First-principles data

Calculations on Ba2SrWO6 (space group No. 12) with hybrid DFT (HSE06) yield a cell length a of 10.43 Å, a length of lattice vector b of 6.036 Å, a cell parameter along the c axis of 6.130 Å, a calculated density of 6.739 g cm⁻³, a mean nearest-neighbour distance of 2.127 Å and a conventional unit cell angle β of 124.9 degrees.
With DFT-PBEsol, we obtain for Fe5CoGa2 (space group No. 55) (uniaxially strained by -1.5% along [100]) a cell length a of 5.017 Å, a length of lattice vector b of 10.13 Å, a cell parameter along the c axis of 3.629 Å, a calculated density of 8.596 g cm⁻³, a mean nearest-neighbour distance of 2.504 Å and a minimum first-shell distance around Fe of 2.505 Å.
Calculations on Zr4Ir2Co (space group No. 166) (at p = 16 GPa) with DFT (r2SCAN) yield a cell length a of 4.464 Å, a cell parameter along the c axis of 21.62 Å, a calculated density of 10.79 g cm⁻³, a mean nearest-neighbour distance of 2.704 Å, a minimum first-shell distance around Zr of 2.696 Å and a longest Zr bond length in the first coordination shell of 2.757 Å.
Calculations on In2AlN3 (space group No. 156) (uniaxially strained by +1.5% along [0001]) with DFT (r2SCAN) yield a cell length a of 3.376 Å, a cell parameter along the c axis of 16.95 Å, a calculated density of 5.927 g cm⁻³, a mean nearest-neighbour distance of 2.023 Å, a minimum first-shell distance around N of 1.872 Å and a longest N bond length in the first coordination shell of 2.207 Å.
With DFT-PBEsol, we obtain for W17O47 (space group P2/m) a cell length a of 12.33 Å, a length of lattice vector b of 3.789 Å, a cell parameter along the c axis of 18.87 Å, a calculated density of 7.487 g cm⁻³, a mean nearest-neighbour distance of 1.877 Å and a conventional unit cell angle β of 102.6 degrees. Measurements on it find a = 18.84, b = 3.787, c = 12.33 Å (diffraction, on the paper's own axes).
With r2SCAN+D3(BJ), we obtain for Ta2PdS6 (space group No. 12) a cell length a of 11.83 Å, a length of lattice vector b of 3.277 Å, a cell parameter along the c axis of 9.965 Å, a calculated density of 6.292 g cm⁻³, a mean nearest-neighbour distance of 2.399 Å and a conventional unit cell angle β of 115.5 degrees. Experimentally, it has a = 11.787, b = 3.272, c = 9.971 Å (diffraction, on the paper's own axes).
With DFT (r2SCAN), we obtain for Si3Nb2C2N3 (space group No. 160) (at p = 16 GPa) a cell length a of 2.786 Å, a cell parameter along the c axis of 38.55 Å, a calculated density of 6.462 g cm⁻³, a mean nearest-neighbour distance of 1.975 Å and an average distance from the Nb site to its 6 nearest neighbors of 2.277 Å.
With DFT-PBEsol, we obtain for Ti5Rh4Co (space group No. 123) a cell length a of 2.921 Å, a cell parameter along the c axis of 16.46 Å, a calculated density of 8.392 g cm⁻³ and a mean nearest-neighbour distance of 2.627 Å.
Calculations on NiAl4 (space group No. 87) (biaxially strained by -1.2% in the (001) plane) with DFT (r2SCAN) yield a cell length a of 6.026 Å, a cell parameter along the c axis of 3.867 Å, a calculated density of 3.940 g cm⁻³, a mean nearest-neighbour distance of 2.650 Å, a minimum first-shell distance around Al of 2.647 Å and a longest Al bond length in the first coordination shell of 2.769 Å.
With hybrid DFT (HSE06), we obtain for kyanite (Al2SiO5) (uniaxially strained by -1.5% along [010]) a cell length a of 5.576 Å, a length of lattice vector b of 7.019 Å, a cell parameter along the c axis of 7.867 Å, a calculated density of 3.700 g cm⁻³, a mean nearest-neighbour distance of 1.714 Å and a minimum first-shell distance around Al of 1.819 Å. Experiment gives Al2SiO5 (P-1) a = 7.12, b = 7.848, c = 5.574 Å (single crystal, single-crystal X-ray diffraction, on the paper's own axes). Experiment gives unstrained Al2SiO5 (kyanite, P-1) a density of 3.675 g/cm³ (298 K, X-ray diffraction).
With DFT (r2SCAN), we obtain for Cu2SiSe3 (space group No. 8) (Cm-ordered, unlike-pair fraction 56%) a cell length a of 6.765 Å, a length of lattice vector b of 11.55 Å, a cell parameter along the c axis of 3.888 Å, a calculated density of 5.237 g cm⁻³ and a mean nearest-neighbour distance of 2.327 Å. Measurements on Cu2SiSe3 (β, monoclinic, Cc) find a density of 5.15 g/cm³.
With DFT (r2SCAN), we obtain for AgCu4NiSn2 (space group No. 6) (biaxially strained by -1% in the (010) plane) a cell length a of 5.432 Å, a length of lattice vector b of 4.380 Å, a cell parameter along the c axis of 5.476 Å, a calculated density of 9.445 g cm⁻³, a mean nearest-neighbour distance of 2.595 Å and a minimum first-shell distance around Ag of 2.611 Å.
Calculations on cubic indium germanate (biaxially strained by +1.5% in the (111) plane) with hybrid DFT (HSE06) yield a cell length a of 9.772 Å, a calculated density of 6.936 g cm⁻³, a mean nearest-neighbour distance of 1.941 Å, a minimum first-shell distance around Ge of 1.855 Å, a longest Ge bond length in the first coordination shell of 1.911 Å and a strain perpendicular to the (111) plane of -1.565 %.
With DFT (r2SCAN), we obtain for CaPdBN (space group No. 129) a cell length a of 3.770 Å, a cell parameter along the c axis of 7.608 Å, a calculated density of 5.261 g cm⁻³, a mean nearest-neighbour distance of 1.845 Å, a minimum first-shell distance around B of 1.364 Å and a longest B bond length in the first coordination shell of 1.364 Å. In the lab, it shows a = 3.774, c = 7.609 Å (tetragonal).
Calculations on BaSr3O8 (space group Fmmm) (-3% uniaxial strain along [001]) with hybrid DFT (HSE06) yield a cell length a of 8.649 Å, a length of lattice vector b of 8.994 Å, a cell parameter along the c axis of 9.703 Å, a calculated density of 4.648 g cm⁻³, a mean nearest-neighbour distance of 1.833 Å and a minimum first-shell distance around Sr of 2.488 Å.
With DFT-PBEsol, we obtain for V2IrNi2Si4 (space group No. 156) (uniaxially strained by +2% along [0001]) a cell length a of 3.800 Å, a cell parameter along the c axis of 10.19 Å, a calculated density of 6.829 g cm⁻³, a mean nearest-neighbour distance of 2.370 Å, a minimum first-shell distance around Ni of 2.344 Å and a longest Ni bond length in the first coordination shell of 2.454 Å.
Calculations on Nb6InSn (space group No. 200) with DFT (r2SCAN) yield a cell length a of 5.305 Å, a calculated density of 8.800 g cm⁻³ and a mean nearest-neighbour distance of 2.712 Å.
Calculations on C6H14N4O4S2 (space group P-1) (at 1 GPa) with HSE06+D3 yield a cell length a of 5.709 Å, a length of lattice vector b of 7.236 Å, a cell parameter along the c axis of 8.308 Å, a calculated density of 1.583 g cm⁻³, a mean nearest-neighbour distance of 1.145 Å and a minimum first-shell distance around O of 1.211 Å. In experiments on C6H14N4O4S2 (P-1), a = 6.03, b = 7.511, c = 8.414 Å (single crystal, 100 K, single-crystal X-ray diffraction, on the paper's own axes).
With DFT (r2SCAN), we obtain for NbMo7 (space group No. 123) (at p = 20 GPa) a cell length a of 4.382 Å, a cell parameter along the c axis of 6.212 Å, a calculated density of 10.65 g cm⁻³, a mean nearest-neighbour distance of 2.682 Å, a minimum first-shell distance around Mo of 2.678 Å and a longest Mo bond length in the first coordination shell of 2.693 Å.
With DFT (r2SCAN), we obtain for BaRh3Sn2 (space group No. 191) (biaxially strained by -1% in the (11-20) plane) a cell length a of 6.045 Å, a cell parameter along the c axis of 3.924 Å, a calculated density of 9.055 g cm⁻³, a mean nearest-neighbour distance of 2.768 Å, a minimum first-shell distance around Ba of 3.471 Å and a longest Ba bond length in the first coordination shell of 3.924 Å.
With DFT (r2SCAN), we obtain for TaNbN2 (space group Cm) a cell length a of 13.27 Å, a length of lattice vector b of 3.163 Å, a cell parameter along the c axis of 5.464 Å, a calculated density of 9.591 g cm⁻³, a mean nearest-neighbour distance of 1.972 Å and a conventional unit cell angle β of 114.3 degrees.
Calculations on C3H9ClSi (space group P21/m) (+3% biaxial strain in the (100) plane) with HSE06+D3 yield a cell length a of 6.183 Å, a length of lattice vector b of 7.850 Å, a cell parameter along the c axis of 6.757 Å, a calculated density of 1.101 g cm⁻³, a mean nearest-neighbour distance of 1.218 Å and a minimum first-shell distance around Cl of 2.099 Å. Measurements on C3H9ClSi (P21/m) find a = 6.292, b = 7.735, c = 6.745 Å (single crystal, 157 K, single-crystal X-ray diffraction, on the paper's own axes).
With DFT (r2SCAN), we obtain for PdNi7Si8 (space group No. 8) a cell length a of 11.31 Å, a length of lattice vector b of 6.666 Å, a cell parameter along the c axis of 5.217 Å, a calculated density of 6.268 g cm⁻³, a mean nearest-neighbour distance of 2.281 Å and a conventional unit cell angle β of 90.11 degrees.
Calculations on Nb3SnC (space group Cmcm) (+1% biaxial strain in the (100) plane) with DFT (r2SCAN) yield a cell length a of 3.266 Å, a length of lattice vector b of 11.55 Å, a cell parameter along the c axis of 8.709 Å, a calculated density of 8.274 g cm⁻³, a mean nearest-neighbour distance of 2.335 Å and a minimum first-shell distance around Nb of 2.188 Å.
Calculations on SiHBr3 (space group No. 173) (at p = 4 GPa) with HSE06+D3 yield a cell length a of 6.734 Å, a cell parameter along the c axis of 5.969 Å, a calculated density of 3.809 g cm⁻³, a mean nearest-neighbour distance of 1.891 Å, a minimum first-shell distance around Si of 1.455 Å and a longest Si bond length in the first coordination shell of 1.455 Å.
Calculations on Mn5CuGe2 (space group No. 38) with DFT (r2SCAN) yield a cell length a of 4.414 Å, a length of lattice vector b of 5.505 Å, a cell parameter along the c axis of 9.346 Å, a calculated density of 7.071 g cm⁻³, a mean nearest-neighbour distance of 2.680 Å and a minimum first-shell distance around Ge of 2.659 Å.
Calculations on Y3Pd2Al7 (space group No. 166) (uniaxially strained by +1% along [0001]) with DFT (r2SCAN) yield a cell length a of 5.471 Å, a cell parameter along the c axis of 26.22 Å, a calculated density of 4.899 g cm⁻³, a mean nearest-neighbour distance of 2.751 Å, a minimum first-shell distance around Pd of 2.578 Å and a longest Pd bond length in the first coordination shell of 2.635 Å.
Calculations on CrCo2Ge (space group No. 123) (at p = 6 GPa) with DFT-PBEsol yield a cell length a of 3.885 Å, a cell parameter along the c axis of 2.941 Å, a calculated density of 9.070 g cm⁻³, a mean nearest-neighbour distance of 2.436 Å, a minimum first-shell distance around Ge of 2.436 Å and a longest Ge bond length in the first coordination shell of 2.941 Å.
Calculations on TiCo (space group No. 221) (uniaxially strained by -1.2% along [111]) with DFT-PBEsol yield a cell length a of 2.932 Å, a calculated density of 7.037 g cm⁻³, a mean nearest-neighbour distance of 2.512 Å, a minimum first-shell distance around Ti of 2.512 Å, a longest Ti bond length in the first coordination shell of 2.548 Å and an average lateral strain of 0.413 %. Measurements on unstrained TiCo (bcc, Pm-3m) find a = 2.991 Å (X-ray diffraction).
With HSE06+D3, we obtain for Ga7AlTe2Se6 (space group P3m1) (at 2 GPa) a cell length a of 3.794 Å, a cell parameter along the c axis of 31.62 Å, a calculated density of 5.242 g cm⁻³, a mean nearest-neighbour distance of 2.461 Å, a minimum first-shell distance around Se of 2.446 Å and a longest Se bond length in the first coordination shell of 2.465 Å.
Calculations on AgIn (space group No. 221) with DFT (r2SCAN) yield a cell length a of 3.461 Å, a calculated density of 8.923 g cm⁻³ and a mean nearest-neighbour distance of 2.997 Å.
Calculations on VCoSi (space group R-3m) with DFT (r2SCAN) yield a cell length a of 3.747 Å, a cell parameter along the c axis of 19.69 Å, a calculated density of 5.742 g cm⁻³ and a mean nearest-neighbour distance of 2.335 Å.